Simulation summary

tetragonal MgLu$_2$O$_4$ in #139; MACE-MPA-0+D3(BJ) (machine-learned potential) (remark: without LO-TO splitting); maximum zone-center phonon frequency (no LO-TO splitting) 921 1/cm
trigonal Sn$_2$GeC in #156; SevenNet-l3i5 (machine-learned potential); volume per atom 22.8 Å^3/atom
hexagonal KNaBeF$_4$ in #173; SevenNet-0 (machine-learned potential); formation energy from the elements -3.01 eV/atom
InSbS3, sheet, on the lattice of InSbSe3; GGA-PBEsol (remark: without LO-TO splitting); maximum zone-center phonon frequency (no LO-TO splitting) 260 1/cm
NbWTe4, two-dimensional (2D) nanosheet, ε = +3% along the shortest lattice translation, zero transverse strain; LDA (remark: doubtful); energy relative to the unstrained structure 7.489 meV per atom
willemite-II Si3N4 in I-43d, +2.4% uniaxial strain along [001]; HSE06@PBE; theoretical E$_g$ 5.51 eV; vs experimental value: unstrained Si3N4 (amorphous): band gap = 4.8 eV (photoelectron spectroscopy)
KO3Br in R3m, -2% biaxial strain in the (0001) plane; GGA-PBE; orientationally averaged effective hole mass (harmonic average) 1.621 m_0; energy relative to the unstrained structure 2.237 meV per atom; average in-plane stress (tensile positive) -0.840 GPa
orthorhombic WMo in #65, -4.5% biaxial strain in the (001) plane; PET-OMat-S (machine-learned potential); volume per atom 15.2 Å^3/atom
Cu2InAlTe4 in I-4, -1.2% uniaxial strain along [110]; LDA; average electron effective mass 0.05 m_0
InGaSeTe, ultrathin sheet, +1.2% biaxial strain in its plane; GGA-PBEsol; average electron effective mass 0.15 m_0
fluorite-type Al2Cu in Fm-3m, -3% biaxial strain in the (001) plane, other dimensions held; PET-OMAD-S (machine-learned potential); lowest optical phonon frequency at Γ (imaginary shown as negative) 287.9 1/cm
tetragonal mercurous bromide in #139, +3.38% shear strain between [110] and [001]; r2SCAN+D3(BJ) (remark: doubtful); orientationally averaged effective hole mass (harmonic average) 0.825 m_0
CsCl-type YRh; GGA-PBE (remark: without LO-TO splitting); maximum zone-center phonon frequency (no LO-TO splitting) 138 1/cm
orthorhombic LaTi$_2$AlO$_6$ in #31; GGA-PBEsol; electronic density of states near the Fermi level (within about 0.4 eV) 0.381 states/eV per atom; degree of spin polarisation around E$_F$ 67.97 %; max. atomic spin moment m$_s$ 0.771 μ_B
h-BN in P63/mmc; LDA; theoretical E$_g$ 3.38 eV; vs experimental value: band gap = 6.0 eV (hexagonal (α-BN), approximate)
rhombohedral silver antimony telluride; HSE06+D3(BJ); theoretical E$_g$ 0.00 eV; vs experimental value: AgSbTe2 (alloy, Fm-3m): band gap = 0.38 eV (infrared diffuse reflectance edge)
hexagonal aluminum nitride in #194; GW (G0W0 from LDA); theoretical E$_g$ 6.52 eV; vs experimental value: AlN (2H, P63mc): band gap = 6.2 eV (300 K)
cubic InBTeF$_4$ in #216, on the lattice of InBSeF4; LAK (remark: doubtful); electronic density of states near the Fermi level (within about 0.2 eV) 0.029 states/eV per atom
trigonal MgZnO$_2$ in #164, +2.4% uniaxial strain along [11-20]; r²SCAN; cell length a 2.999 Å; c 14.61 Å; ρ 5.248 g/cm³; average nearest-neighbor distance ⟨d$_{NN}$⟩ 2.094 Å; d$_{min}$(Mg–first shell) 2.084 Å; maximum distance from Mg to its first-shell neighbors 2.138 Å
monoclinic TaMo$_3$N$_4$ in #10, +1.5% uniaxial strain along [001]; r²SCAN; cell length a 4.931 Å; b-axis length 2.874 Å; c 5.806 Å; ρ 10.59 g/cm³; average nearest-neighbor distance ⟨d$_{NN}$⟩ 2.193 Å; d$_{min}$(Ta–first shell) 2.196 Å
hexagonal delafossite copper scandium oxide, -1% biaxial strain in the (0001) plane; GGA-PBEsol (remark: doubtful); lattice strain perpendicular to the (0001) planes 0.577 %
gamma-HMnO$_2$, +0.75% shear strain between [100] and [010]; r²SCAN; average nearest-neighbor distance ⟨d$_{NN}$⟩ 1.372 Å; d$_{min}$(O–first shell) 1.015 Å; maximum distance from O to its first-shell neighbors 1.573 Å
orthorhombic Fe$_2$CoPtB$_2$ in #28; GGA-PBEsol; ρ 11.23 g/cm³; average nearest-neighbor distance ⟨d$_{NN}$⟩ 2.140 Å; cell length a 4.401 Å; b-axis length 5.080 Å; c 5.123 Å; ⟨d$_{NN}$⟩ (Pt site, 15-fold coordination) 2.582 Å
trigonal Ge$_2$SbScTe$_5$ in #156; LDA; theoretical smallest direct gap 0.415 eV